When MoRu (P-6m2) (-1.2% biaxial strain parallel to (0001)) is calculated with PBEsol, the D(E) averaged from about 0.2 eV below to about 0.2 eV above EF is 0.835 states/eV per atom, the Fermi velocity averaged over the Fermi surface is 5.446 10⁵ m/s, the elastic strain energy is 8.538 meV atom⁻¹ and the average in-plane normal stress (+ tensile, − compressive) is -8.149 GPa.
When zinc-blende ZnSe (-1.5% biaxial strain parallel to (110)) is calculated with PBEsol (remark: without LO-TO splitting), the highest phonon wavenumber at q = 0 (without LO–TO splitting) is 219 cm^-1. Measurements on unstrained ZnSe (zincblende, F-43m) find a highest zone-centre phonon of 207 cm⁻¹ (Raman scattering).
We ran PBE0@PBE on ordered GeS0.5Se0.5 (Pmc2_1) (+3% equibiaxial strain in (001), other strain components zero) and found that its calculated minimum direct band gap is 2.467 eV. As measured, unstrained GeS0.5Se0.5 (alloy, Pnma) has a smallest direct gap of 1.38 eV (polarised absorption and photoreflectance).
We ran PET-MAD-S 1.6 (machine-learned potential) on Sc4InGaN6 (C2/m) (remark: without LO-TO splitting) and found that its highest phonon wavenumber at q = 0 (without LO–TO splitting) is 635 cm^-1.
We ran r2SCAN on Ba4As3 (I-43d) and found that its mean atomic volume is 35 Å^3/atom.
We ran PBE+D3(BJ) on Sb2SeTe2 (R3m) (+0.5% [1-100] uniaxial strain) and found that its mean transverse normal strain is -0.164 %.
When Ag4CuInSn2 (Pm) is calculated with r2SCAN, the D(E) averaged from about 0.2 eV below to about 0.2 eV above EF is 0.285 states/eV per atom.
When ordered MnSe0.5Te0.5 (R3m) is calculated with PBE+D2 (remark: not the ground state; doubtful), the D(E) averaged from about 0.2 eV below to about 0.2 eV above EF is 0.319 states/eV per atom and the spin polarization P close to the Fermi level is -37.08 %.